crystal & symmetry & system & functional & remark & result & measured \\
\hline
N4Sn3 & P31c & uniaxially strained by -2.4% along [1-100] & SevenNet-l3i5 (machine-learned potential) & - & atomic volume 17 Å³/atom & - \\
Au2PdPt & P2/m & +1.5% axial strain along [001] at fixed cross-section & DFT (PBE) & - & avg. NN distance rNN 2.866 Å; shortest Pt nearest-neighbour distance 2.866 Å; longest Pt bond length in the first coordination shell 2.898 Å & - \\
Al3CoCu3 & Imm2 & +0.75% (100) biaxial strain & DFT (PBE) & - & electronic DOS in a window of about ±0.2 eV centered on the Fermi energy 0.386 states/eV per atom & - \\
chalcopyrite CuGaTe2 & I-42d & +0.75% uniaxial strain along [001] & PET-MAD-S 1.6 (machine-learned potential) & - & atomic volume 27 Å³/atom & - \\
PdZnAl6 & Pmmm & - & DFT (PBE) & - & electronic DOS in a window of about ±0.2 eV centered on the Fermi energy 0.343 states/eV per atom & - \\
CuF6K2Ni & P4mm & - & PBE+U & - & net magnetization 0.0 Bohr magnetons per atom & - \\
C2TaTi & Pmmn & - & DFT (r2SCAN) & - & cell parameter a 3.113 Å; cell parameter along the b axis 4.406 Å; unit-cell parameter c 6.212 Å; density ρ 9.856 g/cm^3; avg. NN distance rNN 2.185 Å; shortest Ta nearest-neighbour distance 2.190 Å & - \\
Mn3Ga & Pm-3m & - & DFT (PBEsol) & - & atomic volume 12 Å³/atom & - \\
L12 Fe3Pd & Pm-3m & - & RPBE & - & electronic DOS in a window of about ±0.2 eV centered on the Fermi energy 1.123 states/eV per atom; average vF 2.800 10⁵ m/s; spin polarization ratio near the Fermi energy -74.92 %; largest local spin magnetic moment μ_spin 2.760 μ_B & - \\
Li2NbO6Ta & R-3 & P = 4 GPa & HSE06@PBE & - & calculated band-gap energy 4.8 eV & - \\
MnSb2F12 & - & sheet & r2SCAN+rVV10 & - & largest local spin magnetic moment μ_spin 4.254 μ_B & - \\
Ni7Ru & Fm-3m & - & MACE-MPA-0 (machine-learned potential) & - & formation enthalpy 0.1 eV per atom & - \\
HfMoO4 & P4/mmm & - & vdW-DF-cx & not the ground state & largest local spin magnetic moment μ_spin 1.682 μ_B & - \\
CaCu5-type LaNi5 & P6/mmm & +0.8% (0001) biaxial strain & DFT (PBE) & - & electronic DOS in a window of about ±0.2 eV centered on the Fermi energy 0.988 states/eV per atom; spin polarization ratio near the Fermi energy -28.00 %; largest local spin magnetic moment μ_spin 0.321 μ_B & - \\
Ge5Sn7 & Cm & - & DFT (r2SCAN) & - & calculated band-gap energy 0.0 eV & - \\
HfSi8Ti7 & Pm & - & DFT (PBEsol) & - & electronic DOS in a window of about ±0.4 eV centered on the Fermi energy 0.388 states/eV per atom & - \\
WC-type NbN & P-6m2 & - & DFT (LDA) & - & atomic volume 10 Å³/atom & volume 10.44 Å³/atom (diffraction) \\
Mo4S2Se3Te3 & P3m1 & - & rVV10 & - & VRH shear modulus G 28.29 GPa; isotropic Young's modulus in the Voigt–Reuss–Hill (VRH) scheme 70.63 GPa; elastic tensor component C11 139.8 GPa; elastic tensor component C12 41.80 GPa; elastic tensor component C13 14.32 GPa; elastic tensor component C33 54.62 GPa & - \\
D019 YAl3 & P63/mmc & -3.6% biaxial strain in the (0001) plane, other dimensions held & DFT (LDA) & doubtful & E(ε) − E(0) 29.65 meV per atom & - \\
ClCsCuI & P4/mmm & - & PET-OMAD-S (machine-learned potential) & without LO-TO splitting & maximum zone-center phonon frequency (no LO-TO splitting) 285 1/cm & - \\
Ge2N4Si & P21/m & uniaxially strained by +1% along [001] & DFT (PBE) & - & conduction-band effective mass 0.32 mₑ & - \\
NiPdSi2 & Pmn21 & - & PET-OMat-S (machine-learned potential) & - & atomic volume 14 Å³/atom & - \\
HfTiN2Cl2 & Pmm2 & - & SevenNet-0+D3(BJ) (machine-learned potential) & - & lowest optical phonon frequency at Γ (imaginary shown as negative) 49.14 1/cm & - \\
PdNi2ZnSb4 & P2/m & -1.5% biaxial strain in the (100) plane & MACE-MPA-0 (machine-learned potential) & - & atomic volume 19 Å³/atom & - \\
InGaO3 & Cm & - & DFT (PBE) & doubtful & hole conductivity effective mass (directional harmonic mean) 3.218 mₑ & - \\
BiGeSbTe4 & R-3m & +2% axial strain along [1-100] at fixed cross-section & HSE03 & - & calculated direct band gap 0.588 eV & unstrained BiGeSbTe4 (trigonal, R-3m): band gap 0.2 eV \\
CdO6Si2Sn & C2/c & - & DFT (LDA) & doubtful: it includes the strain energy of another functional's geometry & formation enthalpy -2.4 eV per atom & - \\
Se3TeW2 & - & 2D form & DFT (PBE) & doubtful & ionization potential 5.2 eV & - \\
Ga2NP & R3m & P = 3 GPa & DFT (r2SCAN) & - & electronic DOS in a window of about ±0.2 eV centered on the Fermi energy 0.059 states/eV per atom & - \\
Cs2SnPbCl6 & P4/mmm & -2% biaxial strain in the (001) plane & DFT (PBEsol) & - & atomic volume 33 Å³/atom & - \\
As2In4PSb & P-42m & -1% (110) biaxial strain & SevenNet-0 (machine-learned potential) & - & atomic volume 30 Å³/atom & - \\
rock-salt VC & Fm-3m & on the lattice of VN & DFT (r2SCAN) & - & electronic DOS in a window of about ±0.2 eV centered on the Fermi energy 0.517 states/eV per atom; average vF 5.049 10⁵ m/s & - \\